CsCl-type PdIn: calculated and measured properties

Superconducting temperature: measured: 0.7 K (B2) | calculated: r2SCAN, by McMillan's formula 0.63 K; r2SCAN, by Allen and Dynes formula 0.64 K; r2SCAN meta-GGA 0.55 K; anisotropic Eliashberg theory in PBEsol 1.1 K; isotropic Eliashberg theory in PBEsol 0.8 K
Melting point: measured: 1558 K | calculated: PET-MAD corrected by r2SCAN, by thermodynamic integration, by a potential corrected by DFT 1157 K; PET-MAD, by thermodynamic integration, by a universal potential 1198 K; DFT (PBEsol) 1235 K; PET-MAD corrected by r2SCAN, by thermodynamic integration 1172 K; r2SCAN meta-GGA 1159 K
Formation energy: measured: -122.8 kJ/mol, or -0.6364 eV/atom (formation enthalpy, powder, 320 K, liquid-tin solution calorimetry) | calculated: PBE+D3 -0.525 eV/atom; B3LYP -0.567 eV/atom; DFT (PBE) -0.489 eV/atom; vdW-DF2 -0.331 eV/atom; BEEF-vdW -0.481 eV/atom; DFT-LDA -0.541 eV/atom; PBE0 -0.724 eV/atom; HSE06 hybrid DFT -0.716 eV/atom; PET-OMAD-S (machine-learned potential) -0.528 eV/atom; DFT (PBEsol) -0.532 eV/atom; BLYP -0.375 eV/atom; revPBE -0.473 eV/atom; r2SCAN+D3 -0.586 eV/atom; r2SCAN meta-GGA -0.566 eV/atom
Band gap: measured: 0 eV (B2, a metal, no gap) | calculated: rVV10 0.00 eV; mBEEF 0.00 eV; DFT (PBEsol) 0.00 eV; SCAN 0.00 eV; DFT (PBE) 0.00 eV; r2SCAN meta-GGA 0.00 eV; HSE06 hybrid DFT 0.00 eV; GW (G₀W₀@PBE) 0.00 eV; r2SCAN+SOC 0.00 eV; DFT-LDA 0.00 eV; rSCAN 0.00 eV; mTASK 0.00 eV; r2SCAN+rVV10 0.00 eV; LAK 0.00 eV
Lattice constant a: measured: 3.249 Å (B2); 3.22 Å (CsCl type); 3.246 Å (CsCl type); 3.25 Å (B2) | calculated: r2SCAN meta-GGA 3.267 Å; rev-vdW-DF2 3.278 Å; r2SCANh 3.26 Å; PBE0 3.269 Å; DFT-LDA 3.214 Å; vdW-DF2 3.439 Å; DFT (PBEsol) 3.247 Å; PBE+D3 3.259 Å; r2SCAN+D3 3.248 Å; HSE06 hybrid DFT 3.27 Å; vdW-DF-cx 3.253 Å; revPBE 3.33 Å; DFT (PBE) 3.305 Å; HSE06+D3 3.213 Å